{"compound": "TiO2", "space_group": "Pmmn", "experimental value": "TiO2 (anatase, I41/amd): smallest direct gap = 3.98 eV (experiment quoted from earlier work); TiO2 (tetragonal): density = 4.24 g/cm³ (X-ray)", "method": "HSE06", "theoretical minimum direct band gap [eV]": 4.77, "density [g/cc]": 3.62, "decomposition energy (negative if stable) [meV atom⁻¹]": 67}
{"compound": "Zn2SiO4", "space_group": "Pbca, no. 61", "method": "the study of doping limits (r2SCAN, against HSE06's band edges)", "n-type Fermi-level limit below EC [eV]": -0.31, "p-type doping limit relative to the valence band maximum [eV]": 1.19}
{"compound": "CaPbS2", "space_group": "I41/amd, no. 141", "method": "r2SCAN+rVV10", "density [g/cc]": 5.24, "decomposition energy (negative if stable) [meV atom⁻¹]": 19, "cohesive energy of the solid [eV/atom]": 4.43}
{"compound": "GaBAs2", "space_group": "I-42d, no. 122", "system": "interstitial hydrogen", "method": "the study of a defect (r2SCAN, against HSE06's band edges)", "defect formation energy for a midgap Fermi level, minimized over the allowed atomic chemical potentials [eV]": 2.13}
{"compound": "MgAg7BeIn23As16Se16", "space_group": "P-42m, no. 111", "method": "HSEsol", "E_form [eV/atom]": -0.46}
{"compound": "GdCd5AlSn5Sb3As9", "space_group": "P1, no. 1", "system": "(122) face", "method": "r2SCAN", "surface energy γ [J/m2]": 0.50}
{"compound": "La3Pd3Sb4", "space_group": "I-43d, no. 220", "method": "r2SCAN+rVV10", "E_form [eV/atom]": -1.12}
{"compound": "SrSnF6", "space_group": "P42/m", "system": "(102) surface, against: CdTe", "method": "band alignment (HSE06, as a correction to r2SCAN+rVV10)", "HSE06 conduction band offset relative to CdTe for the most stable surface [eV]": 0.54, "HSE06 hole injection barrier from CdTe at the lowest-energy surface [eV]": 5.32, "minimum band offset relative to CdTe (HSE06) [eV]": 0.54}
{"compound": "AgGaSeS", "space_group": "Cc, no. 9", "method": "HSE06", "E_form [eV/atom]": -0.61}
{"compound": "Ba8Ca3HgSe4O24", "space_group": "Pm-3m, no. 221", "system": "(100) face", "method": "r2SCAN", "surface energy γ [J/m2]": 0.89}
{"compound": "PtMo2O8", "space_group": "Pnnm, no. 58", "method": "HSEsol", "theoretical minimum direct band gap [eV]": 3.65, "density [g/cc]": 4.88, "decomposition energy (negative if stable) [meV atom⁻¹]": 67}
{"compound": "NiRe2O6", "space_group": "P42/mnm, no. 136", "method": "r2SCAN", "G-modulus [GPa]": 116, "elastic modulus [GPa]": 303}